DFT results

1. Mo2WSi6(001) surface in C222, No. 21, 19.9-Å-thick slab: DFT (LDA) WF 4.46 eV
2. Be3Mn in Pm-3m, (111) surface, 7.4 Å film: DFT (LDA) WF 5.37 eV
3. rock-salt hafnium mononitride(001) surface in Fm-3m, No. 225, 11.3-Å-thick slab: DFT (PBE) WF 2.25 eV [lab value: HfN (Fm-3m): work function = 3.7 eV]
4. TiZr4C5(100) surface in C2/m, No. 12, 19.0-Å-thick slab: DFT (PBE) WF 3.45 eV
5. NbTaN(100) surface in P4/nmm, No. 129, 4.7-Å-thick slab: DFT (PBE) WF 3.77 eV
6. IrLaGe3(100) surface in I4mm, No. 107, 4.5-Å-thick slab: DFT (r2SCAN) WF 4.32 eV
7. CoLaSi(100) surface in P4/nmm, No. 129, 10.0-Å-thick slab: DFT (r2SCAN) WF 2.85 eV [lab value: CoLaSi (P4/nmm): work function = 2.7 eV]
8. B27 titanium monosilicide(100) surface, 9.8-Å-thick slab: DFT (PBE) WF 2.98 eV